Calculated properties

Task: estimate the GGA-PBEsol result for Al2Te3 (aluminum telluride) [Cc, no. 9] (at 1 GPa).
Answer: calculated band gap 1.21 eV
When Al2Te3 (phase not stated) at ambient pressure is measured, the band gap is 2.4 eV.

Task: estimate the PET-OMAD-S (machine-learned potential) result for CdInPS [R3m, no. 160] (remark: without LO-TO splitting).
Answer: maximum zone-center phonon frequency (no LO-TO splitting) 312 cm^-1

Q: What does HSE give for B2 RhAl [Pm-3m] (-3% biaxial strain in the (110) plane, other dimensions held)?
A: The wavenumber of the lowest-lying optical phonon at the Brillouin zone centre (negative if imaginary) is 300.6 cm^-1.

Q: What does MACE-MPA-0+D3(BJ) (machine-learned potential) give for ZnHg2O3 [Cc]?
A: The θ_D from the mean sound velocity is 183.6 K.

Task: estimate the r²SCAN result for PtAg3 [P4/mmm, no. 123].
Answer: N(E) within ~0.2 eV of E_F 0.342 states/eV per atom, mean Fermi speed 9.055 10⁵ m/s, Hill shear modulus 38.17 GPa, VRH-averaged elastic modulus E 104.6 GPa, elastic constant C11 208.1 GPa and elastic constant C12 82.98 GPa

Q: What does GAM give for 3R-molybdenum disulfide [R3m, no. 160] (-1.6% biaxial strain in the (0001) plane)?
A: The calculated band gap is 1.03 eV.

Q: What does GGA-PBEsol give for SrTiP2O8 [P-3, no. 147]?
A: The average volume per atom is 12.6 Å3/atom.
Experimentally, SrTiP2O8 (C2/c) has a volume of 12.90 Å³/atom (293 K, diffraction).

Q: What does r²SCAN give for CaAu5 [F-43m, no. 216]?
A: The N(E) within ~0.2 eV of E_F is 0.318 states/eV per atom, the intraband plasma frequency ω_p (isotropic average) is 4.530 eV and the product of resistivity and electron mean free path, averaged over directions is 19.76 10⁻¹⁶ Ω m².

Task: estimate the GGA-PBEsol result for Ge2SeS2 [Cc].
Answer: conduction-band effective mass 1.15 m_e

Q: What does r²SCAN give for AlSn3Cu2 [Fmm2, no. 42]?
A: The average volume per atom is 19.1 Å3/atom.

Q: What does DFT-LDA give for GaAs (gallium arsenide) [P6_3/mmc, no. 194] (remark: doubtful: it includes the strain energy of another functional's geometry)?
A: The E_f is -0.01 eV per atom.
Measurements on GaAs (F-43m) find a formation enthalpy of -71 kJ/mol (298 K).

Q: What does GGA-PBEsol give for PdAl6Ge2 [P-62m, no. 189]?
A: The density is 4.569 g/cm³, the mean distance to the closest neighbouring atom is 2.566 Å, the lattice parameter a is 6.674 Å, the c-axis length is 3.897 Å and the average distance from the Pd site to its 9 nearest neighbors is 2.582 Å.

Q: What does DD-r2SCANH give for SiO2 [C2221] (at 4 GPa)?
A: The calculated direct band gap is 10.45 eV.
Experimentally, SiO2 (P42/mnm) at ambient pressure has an optical gap of 8.75 eV (single crystal, 290 K, optical absorption threshold).

Q: What does HSE give for Be3CdS4 [P-43m, no. 215]?
A: The calculated band gap is 4.20 eV.

Q: What does r²SCAN give for ordered Sn0.25Si0.75 [P2/m, no. 10] (on the lattice of GeSi3)?
A: The N(E) within ~0.2 eV of E_F is 0.045 states/eV per atom.

Task: estimate the WC result for MgZnGeO4 [Imma, no. 74].
Answer: E_f -2.09 eV per atom

Task: estimate the HSE result for ZrAuGe [P-6m2].
Answer: N(E) within ~0.4 eV of E_F 0.364 states/eV per atom, Hill shear modulus 48.60 GPa, VRH-averaged elastic modulus E 130.4 GPa, elastic constant C11 213.7 GPa, elastic constant C12 150.8 GPa and elastic constant C13 89.22 GPa

Task: estimate the PBEsol0 result for AlSiP [R3m] (+1.5% biaxial strain in the (11-20) plane).
Answer: calculated direct band gap 3.209 eV

Task: estimate the GGA-PBEsol result for Ti3C2P [P6_3/mmc, no. 194].
Answer: average volume per atom 11.4 Å3/atom

Q: What does r²SCAN give for Pd2P4S5O7 [P1, no. 1] (remark: doubtful)?
A: The conduction-band effective mass is 3.05 m_e.

Q: What does PET-OMat-S+D3(BJ) (machine-learned potential) give for ordered Ga0.2Al0.8Sb [Cm, no. 8]?
A: The E_f is -0.06 eV per atom.

Task: estimate the optPBE-vdW result for Mg2ZrS2O2 [Cm, no. 8] (remark: doubtful).
Answer: conduction-band effective mass 1.61 m_e

Q: What does N12 give for GaNbO4 (gallium niobate) [F-43m, no. 216]?
A: The calculated direct band gap is 5.468 eV.

Q: What does PBEsol+DMFT give for WRhAl [P3_112, no. 151]?
A: The largest long-lived d-shell local moment in the paramagnetic state is 0.036 Bohr magnetons, the maximum instantaneous local moment of a d shell is 1.232 Bohr magnetons and the quasiparticle mass enhancement is 1.033.

Task: estimate the PET-OMat-S (machine-learned potential) result for Na2CuAsS4 [I-42m, no. 121] (remark: without LO-TO splitting).
Answer: maximum zone-center phonon frequency (no LO-TO splitting) 366 cm^-1

Task: estimate the TPSS result for Zr3IrRhNiAl3 [P-6, no. 174].
Answer: N(E) within ~0.2 eV of E_F 0.483 states/eV per atom

Q: What does GGA-PBEsol give for Al3Ni2 [Immm, no. 71] (-1% biaxial strain in the (100) plane)?
A: The average volume per atom is 12.9 Å3/atom.

Task: estimate the r²SCAN result for CuAlSeTe [Cc, no. 9].
Answer: directional harmonic mean hole mass ⟨1/m_h*⟩⁻¹ 0.356 m_e

Q: What does PBEsol0+SOC give for ordered Mg0.2Cd0.8O [I-4, no. 82] (-1.5% uniaxial strain along [001])?
A: The calculated band gap is 2.24 eV.

Task: estimate the r²SCAN result for In2O3 (indium oxide) [Pmma, no. 51].
Answer: calculated band gap 0.74 eV
In the lab, In2O3 (Ia-3) shows a band gap of 2.61 eV (indirect).

Q: What does r²SCAN give for VNbMo6 [Amm2, no. 38]?
A: The average volume per atom is 15.6 Å3/atom.

Q: What does PET-OMAD-S (machine-learned potential) give for NaLiSrBr4 [Cm, no. 8] (remark: without LO-TO splitting)?
A: The maximum zone-center phonon frequency (no LO-TO splitting) is 289 cm^-1.